Simulation summary

crystal  symmetry  case  functional  calculated minimum vertical band gap [eV]  lab value
Cd4S2SeTe  Pm  under 2 GPa  HSE06@PBE  1.121  -
Al4P2AsSb  Pm  -  PBE+D3(BJ)  0.613  -
InTaO4  Cmmm  -  GW (G0W0 from PBE)  3.777  -
CsPbClBr2  P4/mmm  under 1 GPa  WC  1.364  CsPbClBr2 (alloy, Pnma) at ambient pressure: band gap = 2.59 eV
wurtzite AlN  P6_3mc  at the lattice parameters of GaN  MS2  3.527  unstrained AlN (2H, P63mc): band gap = 6.2 eV (300 K)
bismuthinite (Bi2S3)  Pnma  on the lattice of Bi2Se3  HSE06@PBE  2.037  Bi2S3 (Pnma): smallest direct gap = 1.7 eV (electrodeposited film)
WZ AlAs  -  under +4.5% shear between [0001] and [11-20]  HSE06@PBE  2.418  unstrained AlAs (F-43m): smallest direct gap = 3.02 eV
CdZn2S3  P3m1  -2.4% equibiaxial strain in (0001)  PBE0  3.080  -
Mg6ZnO7  R-3m  +1.6% [0001] uniaxial strain  PBE+D3(BJ)  3.095  -
Lu2CdS4 thiospinel  -  +0.8% equibiaxial strain in (001)  vdW-DF-C09  0.889  unstrained Lu2CdS4 (Fd-3m): band gap = 2.5 eV (powder, 300 K, optical)
Pb2SnTiO6  Fm-3m  under 6 GPa  PBE+U  2.705  -
MgCdW2O8  P2  -  PBE0  5.348  -